## (001) lithium scandate surface (No. 92), 9.9 Å thick film
DFT (LDA) results
remark: doubtful: it includes the strain energy of another functional's geometry
surface energy σ: 1.39 J m⁻²

## niobium diselenide (No. 194), isolated sheet, thickness of 3 layers
PBE+D3(BJ) results
workfunction: 4.98 eV

## ordered In$_{0.5}$Ga$_{0.5}$S (No. 187), neutral Ga$_{In}$, supercell of 32 atoms
PBE+D3(BJ) results
average nearest-neighbor outward relaxation at the defect site: -0.133 Å
largest host-atom relaxation distance: 0.193 Å

## BiSbTe$_3$ (No. 10), isolated sheet, 1-layer-thick film
PBE+D3(BJ) results
hole effective mass m$_h$* harmonically averaged over directions: 0.260 m₀

## PdSeS (No. 14), neutral V$_{S}$, supercell of 24 atoms
rVV10 results
average nearest-neighbor outward relaxation at the defect site: -0.079 Å
largest host-atom relaxation distance: 0.372 Å

## RuIrO4 (P-421m), neutral Ru-on-Ir antisite, 24-atom cell, from the pure elements
MACE-MPA-0 (machine-learned potential) results
formation energy E$_f$: -0.75 eV

## ZrGeSb (No. 129), neutral Zr$_{i}$, supercell of 24 atoms
LAK results
density of states within about 0.4 eV of the Fermi energy: 0.265 states/eV per atom

## Nb2AsP (Imm2), (010) surface, 6.9 Å film
DFT-PBE results
density of states within about 0.2 eV of the Fermi energy: 0.600 states/eV per atom

## FeCo2Ni3 (P4mm), (110) surface, 5.2 Å film
DFT-PBEsol results
surface energy σ: 2.82 J m⁻²

## Ga$_2$S$_2$Se (No. 44)
DFT-PBE results
volume: 24.0 Å³/atom

## (010) Ga$_2$AlP$_2$As surface (No. 44), 5.9 Å thick film
PET-OMat-S (machine-learned potential) results
surface energy σ: 0.77 J m⁻²

## trigonal lithium niobate
HSE06@PBE results
calculated smallest valence-to-conduction band gap at the same k-point: 5.591 eV
lab value: smallest direct gap 4.12 eV (optical absorption)